According to revPBE, WRu₂IrO₈ (Imm2, #44) (under 10 GPa) has a density of electronic states g(E) within roughly 0.4 eV on either side of the Fermi level of 0.396 states/eV per atom.
At the LDA level, CrN (I4/mmm) (+0.75% shear strain between [110] and [001]) (remark: doubtful) shows a density of electronic states g(E) within roughly 0.4 eV on either side of the Fermi level of 0.784 states/eV per atom.
At the PBE level, Mn₃SnN (R3̄m, #166) (under 12 GPa) shows a density of electronic states g(E) within roughly 0.4 eV on either side of the Fermi level of 0.835 states/eV per atom and a maximum local spin moment of 1.421 Bohr magnetons. Experimentally, Mn3SnN (Pm-3m) at ambient pressure has an ordered moment of 2.5 μB (powder, for Mn, 250 K, neutron diffraction).
At the r2SCAN level, CoNi₃Si₈ (C2/m, #12) (+1% [010] uniaxial strain) shows a density of electronic states g(E) within roughly 0.4 eV on either side of the Fermi level of 0.185 states/eV per atom.
At the LAK level, AlBAs₂ (P6̄m2, #187) shows a density of electronic states g(E) within roughly 0.4 eV on either side of the Fermi level of 0.348 states/eV per atom.
According to LDA, Sn5Ge11 (Pmm2) (+0.75% biaxial strain in the (010) plane) has a density of electronic states g(E) within roughly 0.4 eV on either side of the Fermi level of 0.068 states/eV per atom.
According to PBE, Nb4C3Al (P63/mmc) has a density of electronic states g(E) within roughly 0.4 eV on either side of the Fermi level of 0.282 states/eV per atom.
At the BLYP level, PdMn (P4/mmm, #123) shows a density of electronic states g(E) within roughly 0.4 eV on either side of the Fermi level of 0.512 states/eV per atom and a maximum local spin moment of 3.776 Bohr magnetons. In the lab, PdMn (CuAuI type, P4/mmm) shows an ordered moment of 4.4 μB (for Mn, 298 K, neutron diffraction).